* half-Heusler LuPtBi (space group No. 216): vdW-DF2 atomic volume 27.2 A^3/atom
* triclinic CuWO4 (space group P-1): HSE atomic volume 11.4 A^3/atom [measured: volume = 11.02 Å³/atom (diffraction)]